Simulation summary

| compound | symmetry | system | experiment | theory | remark | formation energy [eV per atom] |
|---|---|---|---|---|---|---|
| PrVO3 | Pm-3m | - | - | r²SCAN | doubtful | -3.23 |
| trigonal SrMn2Te3 | P-3m1 | - | - | PET-OMat-S (machine-learned potential) | not the ground state | -0.57 |
| Mn4Rh4Ir3PtSi4 | P-43m | - | - | SCAN+rVV10 | doubtful: it includes the strain energy of another functional's geometry | -0.69 |
| trigonal ordered HgBe2Se1.5Te1.5 | P3m1 | - | - | SG4 | - | -0.28 |
| triclinic Sc4AsTeSe3 | P-1 | ordered, space group P-1, 39% unlike pairs | - | GGA-PBEsol | - | -1.51 |
| triclinic C7H6BrN3O4S2 | P1 | - | - | r²SCAN+D3(BJ)-ATM | - | -0.35 |
| orthorhombic FeCo5Ga6 | Immm | - | - | DFT-LDA | doubtful: it includes the strain energy of another functional's geometry | -0.33 |
| tetragonal SrPbTe2 | P4/mmm | - | - | optB88-vdW | - | -1.21 |
| GeBi2Te4 | I-4m2 | - | GeBi2Te4 (R-3m): formation enthalpy = -0.2218 eV/atom (powder, 298 K, EMF of concentration cells) | GGA-PBEsol | - | -0.05 |
| orthorhombic TiRhPtCu | Pmmm | - | - | GGA-PBEsol | - | -0.69 |
| orthorhombic CdGePBi | I2_12_12_1 | - | - | r²SCAN+D3(BJ) | doubtful: it includes the strain energy of another functional's geometry | 0.08 |
| NaTaF3 | Imma | - | - | DFT-LDA | doubtful: it includes the strain energy of another functional's geometry | -2.21 |
| tetragonal PtCu2Al | P4/mmm | - | - | RPA@r²SCAN | - | -0.49 |
| cubic C6N4 | P-43m | - | - | DFT-LDA | doubtful: it includes the strain energy of another functional's geometry | 0.06 |
| tetragonal La2Li3AlGe4 | P-4m2 | - | - | PBEsol+D3 | doubtful: it includes the strain energy of another functional's geometry | -0.67 |
| orthorhombic MnNi8Pt2Pd | Amm2 | - | - | GGA-PBEsol | - | -0.07 |